Computed values

Crystal	Symmetry	Method	Remark	Formation energy [eV atom⁻¹]	measured
PtCuAl	P-3m1	HSE	-	-0.8	-
ScAl4N5	No. 119	HSE	doubtful: it includes the strain energy of another functional's geometry	-1.5	-
TaVMo2	No. 12	GGA-PBEsol	-	-0.1	-
Co3NiAl4	No. 229	GGA-PBEsol	-	-0.6	-
Li3CrMo2O6	No. 12	LAK	not the ground state; doubtful: it includes the strain energy of another functional's geometry	-2.2	-
thortveitite (Sc2Si2O7)	C2/m	GGA-PBEsol	-	-3.2	-
Ta2ZrVN4	P4mm	GGA-PBEsol	not the ground state; doubtful	-1.3	-
LaZnAl	No. 12	LAK	doubtful: it includes the strain energy of another functional's geometry	-0.4	-
Sr2Ga2O5	No. 12	MS-PBEl	doubtful: it includes the strain energy of another functional's geometry	-2.2	-
MgZrRuRh	No. 99	TM	-	-0.5	-
Co2NiIn3	No. 12	PET-OMat-S (machine-learned potential)	-	0.2	-
SrLa2AlN	P4/mmm	OFR2	-	-0.8	-
TaAuCuZn	No. 216	GGA-PBEsol	-	0.0	-
FePt3	No. 123	MACE-MPA-0 (machine-learned potential)	-	-0.2	FePt3 (Pm-3m): formation enthalpy -82.6 kJ/mol (give or take 0.024)
GaAlB2Sb4	Cm	HSE	-	0.2	-
C2HgN2Te2	P21/c	BEEF-vdW	-	0.4	-
Nb4Si3GeSe4	No. 121	DFT-LDA	-	-0.7	-
Co2PtAl3	No. 123	HSE	-	-0.6	-
Lu2Si2O7	No. 12	r2SCAN+D3(BJ)	doubtful: it includes the strain energy of another functional's geometry	-3.5	-
Sc2SnGeO7	Cm	MACE-MPA-0 (machine-learned potential)	-	-2.6	-
Cs3ZnF6	P-1	r²SCAN	-	-2.6	-
Mn4ZnAl	Cmmm	r²SCAN	doubtful: the reference from which the result counts may be unsound	0.2	-
Ba2GeS2Se2	P21/m	GGA-PBEsol	-	-1.5	-
LiNbO3	No. 99	GGA-PBEsol	-	-2.6	LiNbO3 (R3c): formation enthalpy -1338 kJ/mol, or -2.774 eV/atom
Sb2STeSe	P2/m	rVV10	-	-0.3	-
La3AlC	No. 221	MACE-MPA-0 (machine-learned potential)	-	-0.2	-
KY2F7	Cmmm	SevenNet-0+D3(BJ) (machine-learned potential)	-	-3.9	-
Nb4ZnGaC2	P-6m2	HSE	-	-0.6	-
Mn3FeNi2Al6	No. 65	MACE-MPA-0 (machine-learned potential)	-	-0.4	-
LiTlC	No. 216	WC	-	0.8	-
CoNiPd	No. 44	MACE-MPA-0 (machine-learned potential)	-	0.1	-
Ca2PtN2	I4/mmm	r²SCAN	-	-0.8	-